Computed values

Compound  Symmetry  System  Method  Remark  Result  measured
CdRhH6  R-3  -  DFT (r2SCAN)  -  volume 8 Å³ per atom  -
cubic CdTe  -  -  MS0  -  volume 35 Å³ per atom  volume = 34.01 Å³/atom (diffraction)
CuCd5  Cmmm, orthorhombic  external pressure of 4 GPa  DFT (r2SCAN)  -  density of states within about 0.2 eV of the Fermi level 0.325 states/eV per atom  -
Cu2AlGaO4  R-3m  -  DFT (PBEsol)  -  lowest optical phonon at the zone centre (negative if imaginary) 62.11 cm⁻¹; mean electronic relative permittivity 5.885; long-wavelength refractive index (mean over directions) 2.426; birefringence (extraordinary less ordinary index) -0.333  -
In2S2Se  R-3m, rhombohedral  at the lattice parameters of Sb2S2Se  DFT-LDA  doubtful: it relaxed to a cell whose proportions differ from the given one's by over 8%  shear modulus (Hill average) 17.50 GPa; Young's modulus (Hill average) 41.33 GPa; elastic constant C11 97.93 GPa; elastic constant C12 28.82 GPa; elastic constant C13 7.98 GPa; elastic constant C33 10.45 GPa  -
MnSn2Se3S3  Cm, monoclinic  (001) in-plane biaxial strain of +0.5%  HISS  -  computed band gap 0.2 eV  -
OsRbCsO4  I-4, tetragonal  -  hybrid DFT (HSE06)  -  volume 28 Å³ per atom  -
C4H5NO4S  P-1  +1% biaxial strain in the (100) plane  r2SCAN+D3(BJ)  doubtful  hole mass (harmonic mean over directions) 7.027 m_e  -
Hg2Zn3MgS6  P1, triclinic  -  r2SCAN+SOC  -  hole mass (harmonic mean over directions) 0.439 m_e  -
Ti2CdBr4  C2/m  -  rev-vdW-DF2  -  volume 28 Å³ per atom  -
C2Cl4N3P  Cmcm, orthorhombic  external pressure of 0.5 GPa  r2SCAN+D4  -  computed band gap 3.9 eV  -
AlCoMn  I4mm, tetragonal  -  PBEsol+DMFT  -  largest lasting moment of a d shell in the paramagnet 2.307 μB; largest instantaneous moment of a d shell 2.843 μB  -
CoMgGe  P4/nmm, tetragonal  -  vdW-DF2  -  bulk modulus 80 GPa  -
Cu3Au-type SnNi3  -  -1.2% [001] uniaxial strain  DFT (r2SCAN)  doubtful: the average over energy may be far from the value at the Fermi level itself, and can even change the other way  density of states within about 0.2 eV of the Fermi level 0.669 states/eV per atom  -
SnCo4Sc5  P4/mmm, tetragonal  -  DFT-LDA  -  volume 15 Å³ per atom  -
Al2Zn4Y3  C2/m, monoclinic  -  PET-OMat-S (machine-learned potential)  -  volume 21 Å³ per atom  -
SnTiO4  P2_12_12_1, orthorhombic  -  HSEsol  -  volume 11 Å³ per atom  -
InCuAl2O5  P3m1, trigonal  -  rev-vdW-DF2  -  reflectance at 589 nm 16.76 %; refractive index at 589 nm 2.169; extinction coefficient at 589 nm 0.616; refractive index at 193 nm 2.102; extinction coefficient at 193 nm 0.803  -
W2Mo2CrC5  Amm2  -3% biaxial strain in the (001) plane  DFT (r2SCAN)  -  longest distance from C to its first shell of neighbours 2.185 Å; strain normal to the (001) plane 1.894 %  -
CaCsI3  Cmcm, orthorhombic  -  MACE-MPA-0 (machine-learned potential)  without LO-TO splitting  highest zone-center phonon frequency 182 cm⁻¹  -
ZnNiMn2C  P4/mmm, tetragonal  magnetic moments in a 120° spiral  DFT (PBEsol)  doubtful  energy relative to the parallel start 26.16 meV per Mn atom  -
Zr2GeC MAX phase  -  (0001) in-plane biaxial strain of +1.5%  hybrid DFT (HSE06)  -  density of states within about 0.2 eV of the Fermi level 0.295 states/eV per atom; energy relative to the unstrained cell 6.765 meV/atom; mean in-plane stress, positive in tension 4.250 GPa  -
Bi2SnCd  Fm-3m, cubic  -  PBEsol+D3(BJ)  -  density of states within about 0.2 eV of the Fermi level 0.575 states/eV per atom; mean Fermi velocity 8.657 10⁵ m/s  -
Ag6RbCsTe4  C2/m, monoclinic  -1.6% [001] uniaxial strain  hybrid DFT (HSE06)  -  computed smallest direct gap 2.902 eV; energy relative to the unstrained cell 0.376 meV/atom; uniaxial stress, positive in tension -0.186 GPa  -
hcp Fe  P6_3/mmc, hexagonal  -  DFT (r2SCAN)  -  bulk modulus 321 GPa  Fe (bcc, Im-3m): bulk modulus = 173 GPa
Ge3As2Sb  C2/m, monoclinic  (001) in-plane biaxial strain of -1.5%  rev-vdW-DF2  -  energy relative to the unstrained cell 4.100 meV/atom; mean in-plane stress, positive in tension -1.721 GPa  -
Ca3P2O8  Cmce, orthorhombic  -  DFT (PBEsol)  -  hole mass (harmonic mean over directions) 2.829 m_e  -
CdPb4S5  I4, tetragonal  -  DFT (PBEsol)  -  bulk modulus 57 GPa  -
Zn2CuAu  Pmmn, orthorhombic  (001) in-plane biaxial strain of -1.6%  PET-OMat-S (machine-learned potential)  -  volume 14 Å³ per atom  unstrained Zn2CuAu (Fm-3m): volume = 14.26 Å³/atom (diffraction)
NaAlSTe  I212121  -  hybrid DFT (HSE06)  -  mean electron effective mass 0.27 electron masses  -
Nb6MoPd  Cmmm  -  hybrid DFT (HSE06)  -  density of states within about 0.2 eV of the Fermi level 0.544 states/eV per atom  -
Mg4CdO5  I4/mmm, tetragonal  -  DFT (r2SCAN)  -  hole mass (harmonic mean over directions) 0.645 m_e  -